Computed values

formula & symmetry & method & remark & volume per atom [Å^3/atom] & measured \\
\hline
AlB2-type MnB2 & P6/mmm & SCAN & - & 7.8 & volume 7.92 Å³/atom (diffraction) \\
Cu3Au-type PdCu$_{3}$ & - & PET-OMat (a learned potential that was trained on PBE), at its own relaxed structure and not DFT's & - & 12.8 & volume 12.56 Å³/atom (diffraction) \\
Pd & Fm$\bar{3}$m, #225 & DFT (PBE) & - & 15.3 & volume 14.71 Å³/atom (diffraction) \\
KSi$_{2}$P$_{3}$ & C2/c, #15 & vdW-DF-cx & - & 22.4 & volume 22.44 Å³/atom (296 K, diffraction) \\
paramelaconite (Cu$_{4}$O$_{3}$) & - & r2SCAN+D3 & - & 11.7 & volume 12.09 Å³/atom (diffraction) \\
Cr2AlC MAX phase & P63/mmc & PBE0 & - & 11.5 & - \\
hexagonal perovskite Ba$_{5}$Nb$_{4}$O$_{15}$ & - & HSE06+D3 & - & 13.9 & volume 14.28 Å³/atom (298 K, diffraction) \\
MnSn$_{2}$ & I4/mcm, #140 & HSEsol & - & 21.5 & volume 20.13 Å³/atom (diffraction) \\
1T-SnSe$_{2}$ & P$\bar{3}$m1, #164 & BLYP & it relaxed far from the starting structure & 52.6 & volume 25.74 Å³/atom (diffraction) \\
A15 V3Ir & Pm-3n & LAK & - & 13.8 & volume 13.70 Å³/atom (diffraction) \\
CaFeSi$_{2}$O$_{6}$ hedenbergite & - & B3LYP & - & 11.7 & volume 11.27 Å³/atom (diffraction) \\
ThOS & P4/nmm, #129 & LAK & - & 18.4 & volume 17.62 Å³/atom (100 K, diffraction) \\